Calculated properties

HSEsol run on L12 ScAl3 (Pm-3m) finished: bulk modulus = 96 GPa; vs expt.: bulk modulus 99 GPa (L1_2, 298 K)
BEEF-vdW run on monoclinic Ga2O3 finished: bulk modulus = 150 GPa; vs expt.: bulk modulus 202 GPa (β)
PET-OMAD, Reuss's bound at 300 K, on a structure that the potential relaxed and DFT didn't run on bixbyite In2O3 (Ia-3) finished: bulk modulus = 148 GPa; vs expt.: bulk modulus 184 GPa (powder, synchrotron XRD in diamond anvil cell at room temperature)
r2SCAN+rVV10, Reuss's bound, as under hydrostatic pressure run on K2Mg(CO3)2 (R-3m) finished: bulk modulus = 60 GPa; vs expt.: bulk modulus 57 GPa (single crystal, synchrotron single-crystal XRD in a diamond-anvil cell)
LDA, Reuss's bound, as under hydrostatic pressure run on TiOCl (Pmmn) finished: bulk modulus = 31 GPa; vs expt.: bulk modulus 31 GPa (orthorhombic layered oxyhalide, ambient-pressure phase, 300 K, synchrotron x-ray powder diffraction)
LAK run on Mg7Si4O14(OH)2 (C2) finished: bulk modulus = 149 GPa; vs expt.: Mg1.75SiH0.5O4 (alloy, hydrous wadsleyite, Imma): bulk modulus 153 GPa (single crystal, isothermal, K' fixed at 4, high-pressure X-ray diffraction)
B3LYP run on Ti2SnC MAX phase (P63/mmc) finished: bulk modulus = 131 GPa; vs expt.: bulk modulus 152 GPa (MAX phase)
OFR2 run on filled skutterudite PrFe4P12 finished: bulk modulus = 163 GPa
vdW-DF2 run on Ca3Al2Si3O12 (Ia-3d) finished: bulk modulus = 150 GPa; vs expt.: bulk modulus 168.4 GPa (grossular garnet, 298 K, adiabatic, Brillouin scattering)
BEEF-vdW, Reuss's bound, as under hydrostatic pressure run on mullite-type PbAlO(BO3) finished: bulk modulus = 56 GPa
r2SCAN0 run on Mg10Si3O14(OH)4 (Pnn2) finished: bulk modulus = 161 GPa; vs expt.: Mg10Si3O14(OH)4 (superhydrous phase B, Pnnm): bulk modulus 132.2 GPa (300 K, Birch-Murnaghan fit, pressure derivative fixed at 5.8, in situ X-ray diffraction)
PET-OMAD, Reuss's bound at 300 K, on a structure that the potential relaxed and DFT didn't run on titanium gallium nitride (Ti2GaN) (P63/mmc) finished: bulk modulus = 141 GPa; vs expt.: bulk modulus 189 GPa (powder, synchrotron XRD in a diamond anvil cell to 50 GPa)
SCAN run on Zr3Al intermetallic (Pm-3m) finished: bulk modulus = 101 GPa
vdW-DF-cx run on infinite-layer LaNiO2 finished: bulk modulus = 163 GPa
HSE06 run on chalcopyrite CuInSe2 (I-42d) finished: bulk modulus = 57 GPa; vs expt.: bulk modulus 48 GPa (chalcopyrite)
vdW-DF2 run on akimotoite (MgSiO3) (R-3) finished: bulk modulus = 179 GPa; vs expt.: bulk modulus 212 GPa (ilmenite, Brillouin scattering)